Computed values

## B1 InN
DFT-PBE results
remark: doubtful: the gap is so narrow that the bands may be crossed or inverted
theoretical smallest direct gap: 0.933 eV
experiment: InN (P63mc): band gap = 0.7 eV (photoluminescence)